Simulation summary

| compound | symmetry | case | theory | remark | result | measured |
|---|---|---|---|---|---|---|
| rutile-type RuO$_{2}$ | - | under biaxial strain of +2% in the (001) plane | GFN1-xTB (tight binding) | - | atomic volume 10.8 Å^3/atom | unstrained RuO2 (P42/mnm): volume 10.45 Å³/atom (diffraction) |
| ordered Hf$_{0.5}$Ti$_{0.5}$S$_{2}$ | - | freestanding sheet, +3% in-plane biaxial strain | hybrid DFT (HSE06) | - | E$_{vac}$ − E$_{CBM}$ 5.35 eV | - |
| TiO$_{2}$ | Fd$\bar{3}$m | - | DFT (PBEsol) | - | Voigt–Reuss–Hill shear modulus 76.10 GPa; Young's modulus (Voigt–Reuss–Hill average) 186.3 GPa; single-crystal elastic constant C11 181.1 GPa; single-crystal elastic constant C12 78.12 GPa; single-crystal elastic constant C44 98.92 GPa | TiO2 (phase not stated): shear modulus 112 GPa (298 K, isotropic average from single-crystal elastic constants); TiO2 (rutile, P42/mnm): Young's modulus 277 GPa |
| Cd3SeTe2 | P3m1 | -2.4% uniaxial strain along [0001] | bond-order (force field) | without LO-TO splitting | highest-frequency Γ mode without LO–TO splitting 211 cm⁻¹ | - |
| LiMg2Pt | Fm-3m | - | DFT (PBEsol) | - | heat of formation -0.60 eV/atom | - |
| In$_{4}$SbBi$_{3}$ | Amm2 | +0.8% axial strain in the [010] direction | SevenNet-l3i5 (machine-learned potential) | - | atomic volume 31.1 Å^3/atom | - |
| GaTe | - | sheet, +6% uniaxial strain in its plane, at right angles to a shortest lattice vector, other dimensions held | WC | - | E$_{vac}$ − E$_{CBM}$ 4.34 eV | - |
| tetragonal SiS2 | I-42d | - | HSE06@PBE | - | theoretical band-gap energy 4.32 eV | - |
| GePbCSn | P$\bar{4}$m2 | under biaxial strain of -0.8% in the (001) plane | PET-OMAD-S (machine-learned potential) | - | atomic volume 22.7 Å^3/atom | - |
| sillimanite (Al$_{2}$SiO$_{5}$) | Pnma | under biaxial strain of +3% in the (100) plane | DFT (PBEsol) | - | unit cell dimension a 7.457 angstrom; lattice constant b 5.964 angstrom; c-axis lattice parameter 7.743 angstrom; volumetric mass density 3.126 g/cm^3; average nearest-neighbor distance 1.699 angstrom; minimum first-shell coordination distance d$_{min}$ of O 1.593 angstrom | Al2SiO5 (sillimanite, Pnma): a = 7.488, b = 7.681 Å (single crystal, 298 K, Pbnm setting, single-crystal X-ray diffraction, on the paper's own axes); unstrained Al2SiO5 (sillimanite, Pnma): density 3241 kg/m³ (single crystal) |
| Co$_{2}$Ni$_{3}$Si$_{10}$ | I4/mmm | - | optB88-vdW | doubtful: it includes the strain energy of another functional's geometry | heat of formation -0.31 eV/atom | - |
| Mo$_{2}$Re$_{2}$S$_{5}$Se$_{3}$ | Pm | +1.6% axial strain in the [010] direction | PBE+D3(BJ) | doubtful | average DOS within approximately ±0.4 eV of the Fermi level 0.457 states/eV per atom | - |
| cubic BaZrO$_{3}$ | - | -1.6% axial strain in the [110] direction | SevenNet-0 (machine-learned potential) | - | atomic volume 15.3 Å^3/atom | unstrained BaZrO3 (Pm-3m): volume 14.73 Å³/atom (diffraction) |
| Rb$_{3}$Ta$_{2}$NbO$_{9}$ | P$\bar{3}$m1 | - | SevenNet-l3i5 (machine-learned potential) | - | atomic volume 13.6 Å^3/atom | - |
| Sr$_{4}$Mg$_{3}$NiF$_{16}$ | Cm | - | DFT (r2SCAN) | - | magnetic moment per atom 0.08 μ_B/atom | - |
| ZrSnSe$_{4}$ | - | freestanding sheet, -1.5% in-plane biaxial strain | DFT (r2SCAN) | - | work function φ 6.05 eV | - |
| AuHO2 | - | sheet, +1.5% uniaxial strain along a shortest lattice vector | DFT (r2SCAN) | doubtful | E$_{vac}$ − E$_{CBM}$ 5.16 eV | - |
| rhombohedral Al$_{4}$C$_{3}$ | - | under biaxial strain of +0.8% in the (0001) plane | HSE06@PBE | - | theoretical minimum direct energy gap 2.985 eV | - |
| Ga$_{3}$PAs$_{2}$ | Imm2 | -2.25% axial strain in the [001] direction | PW91 | without LO-TO splitting | highest-frequency Γ mode without LO–TO splitting 351 cm⁻¹ | - |
| Ni$_{2}$Ge | P6$_{3}$/mmc | - | DFT (PBEsol) | - | atomic volume 11.6 Å^3/atom | - |
| CoHgAsBr | P3m1 | - | SevenNet-l3i5 (machine-learned potential) | without LO-TO splitting | highest-frequency Γ mode without LO–TO splitting 272 cm⁻¹ | - |
| HfV$_{3}$N$_{4}$ | Pm$\bar{3}$m | - | WC | - | heat of formation -1.54 eV/atom | - |
| Cd6S5Te | P3m1 | - | AM05 | - | atomic volume 26.4 Å^3/atom | - |
| Cu$_{2}$CdSnO$_{4}$ | P$\bar{3}$m1 | at p = 4 GPa | PBE+U+D3(BJ) | - | theoretical band-gap energy 0.00 eV | - |
| ordered AlP$_{0.5}$As$_{0.5}$ | P3m1 | +3.6% [0001]/[1$\bar{1}$00] shear strain | DFT (PBE) | - | reciprocal of the direction-averaged inverse hole effective mass 0.353 mₑ | - |
| ordered Mg$_{0.4}$Zn$_{0.6}$O | Cm | under biaxial strain of -1.5% in the (001) plane | DFT (r2SCAN) | - | theoretical minimum direct energy gap 2.081 eV | Mg0.4Zn0.6O (alloy, wurtzite, P63mc): optical gap 4.35 eV (film, 298 K, approximate, excitonic absorption edge, barrier layers, optical transmittance) |
| B2 CoAl | - | - | DFT (PBEsol) | - | average DOS within approximately ±0.2 eV of the Fermi level 0.424 states/eV per atom; average Fermi velocity 3.221 10⁵ m/s | - |
| MoO3 | Cmcm | -1.2% uniaxial strain along [001] | rev-vdW-DF2 | - | maximum distance from Mo to its first-shell neighbors 1.679 angstrom; average strain perpendicular to the loading direction 0.655 % | - |
| thortveitite-type In$_{2}$Ge$_{2}$O$_{7}$ | C2/m | - | rev-vdW-DF2 | doubtful | reciprocal of the direction-averaged inverse hole effective mass 1.276 mₑ | - |
| BP | P6$_{3}$mc | using the BAs cell parameters | DFT (PBEsol) | without LO-TO splitting | highest-frequency Γ mode without LO–TO splitting 683 cm⁻¹ | unstrained BP (zinc blende, F-43m): highest zone-centre phonon 794 cm⁻¹ (300 K, Raman scattering) |
| LiBS$_{2}$ | P3m1 | +2% [0001] uniaxial strain, lateral dimensions fixed | DFT (LDA) | without LO-TO splitting | highest-frequency Γ mode without LO–TO splitting 929 cm⁻¹ | - |
| ZrGeO$_{4}$ | R$\bar{3}$m | +2.4% [1$\bar{1}$00]/[0001] shear strain | DFT (PBEsol) | - | theoretical band-gap energy 4.59 eV | - |